GFN1-xTB (tight binding) gives GeSi5C6 (P3m1, trigonal) (on the lattice of SnSi5C6) a conduction-band effective mass of 0.67 m_0.

DFT (PBE) predicts that a two-dimensional (2D) nanosheet of MoSeTe (remark: doubtful) has an electron affinity χ of 4.01 eV.

GFN1-xTB (tight binding) predicts that Ga3AlAs4 (Amm2, orthorhombic) (at 4 GPa) has an atomic volume of 22.1 Å³/atom.

DFT (r2SCAN) predicts that SrBi (Cmcm, orthorhombic) has a formation energy of -0.86 eV/atom.

r2SCAN+rVV10 predicts that TaNbS5 (P2_1/m, monoclinic) (remark: doubtful: it includes the strain energy of another functional's geometry) has a formation energy of -0.88 eV/atom.

HSE06@PBE predicts that α-quartz SiO2 (P3221) (+0.75% uniaxial strain along [0001]) has a calculated direct band gap of 7.951 eV. Experimentally, unstrained SiO2 (P42/mnm) has an optical gap of 8.75 eV (single crystal, 290 K, optical absorption threshold).

PBE+D3(BJ) predicts that SnO (Cmc2_1, orthorhombic) has a direction-averaged hole mass m_h (harmonic mean) of 0.910 m_0.

DFT (PBEsol) gives PtPdTe2Se2 (P3m1, trigonal) (+3% uniaxial strain along [11-20], other dimensions held) a mean density of states in a window of roughly ±0.4 eV centred on E_F of 0.380 states/eV per atom, an E_strained − E_unstrained of 9.057 meV/atom and a σ_uniaxial (tensile > 0) of 4.410 GPa.